Calculated properties

With DFT (r2SCAN), we obtain for HfSn<sub>2</sub> (space group #123) a mean atomic volume of 24 Å³/atom.
With DFT (r2SCAN), we obtain for MnFeGe<sub>2</sub> (space group #25) a mean atomic volume of 15 Å³/atom.
Calculations on Cu<sub>2</sub>NiWS<sub>5</sub> (space group #1) with r²SCAN+rVV10 yield a mean atomic volume of 18 Å³/atom.
Calculations on NiPd<sub>3</sub>Cu<sub>2</sub> (space group #164) with DFT (r2SCAN) yield a mean atomic volume of 13 Å³/atom.
Calculations on CmPS<sub>3</sub> (space group #2) with r²SCAN+rVV10 yield a mean atomic volume of 24 Å³/atom.
Calculations on orthorhombic YMn₂CmO₃Se₂ (space group C222, No. 21) with hybrid DFT (HSE06) yield a mean atomic volume of 18 Å³/atom.
Calculations on KMgSb (space group #129) with HSEsol yield a mean atomic volume of 31 Å³/atom. In experiments on it, the volume is 31.65 Å³/atom (diffraction).
Calculations on RuSi<sub>2</sub>O<sub>7</sub> (space group #11) with r²SCAN+rVV10 yield a mean atomic volume of 13 Å³/atom.
With r²SCAN+D4, we obtain for Sc<sub>2</sub>HPO (space group #156) a mean atomic volume of 13 Å³/atom.
With r²SCAN+U, we obtain for NiCoGeO4 (space group Imma) a mean atomic volume of 10 Å³/atom.
Calculations on Zr2Ti2N3 (space group C2/m) with DFT (r2SCAN) yield a mean atomic volume of 12 Å³/atom.
With DFT (r2SCAN), we obtain for Hf<sub>2</sub>Ga<sub>3</sub> (space group #43) a mean atomic volume of 17 Å³/atom. As measured, it has a volume of 17.53 Å³/atom (diffraction).